DFT results

Experimentally, BeCl2 (Ibam) has a volume of 22.58 Å³/atom (diffraction). With PBE0, we obtain for SiS2-type BeCl₂ a volume per atom of 29.2 A^3/atom. As measured, Ba3InS4Cl (I4/mcm) has a volume of 27.93 Å³/atom (296 K, diffraction). Calculations on Ba₃InS₄Cl (space group I4/mcm) with rVV10 yield a volume per atom of 28.6 A^3/atom. In experiments on AsI3 (R-3), the volume is 40.19 Å³/atom (diffraction). Calculations on AsI₃ (space group R3̄) with PBE (remark: it relaxed far from the starting structure) yield a volume per atom of 43.7 A^3/atom. In experiments on Ca5(PO4)3F (P63/m), the volume is 12.52 Å³/atom (diffraction). With LDA, we obtain for Ca5(PO4)3F (space group P63/m) a volume per atom of 11.8 A^3/atom. With AM05, we obtain for LaRu4Sb12 (space group Im-3) a volume per atom of 23.3 A^3/atom. Experiment gives RbAg2SbS4 (P3221) a volume of 26.49 Å³/atom (diffraction). Calculations on RbAg₂SbS₄ (space group P3₂21) with RPBE (remark: it relaxed far from the starting structure) yield a volume per atom of 33.0 A^3/atom. In experiments on La2Ti2O7 (P21), the volume is 12.65 Å³/atom (diffraction). With vdW-DF2, we obtain for layered perovskite La₂Ti₂O₇ (space group P2₁) a volume per atom of 13.7 A^3/atom. Experiment gives SmPO4 (P21/c) a volume of 11.76 Å³/atom (diffraction). Calculations on monazite SmPO₄ with r2SCAN0 yield a volume per atom of 11.7 A^3/atom.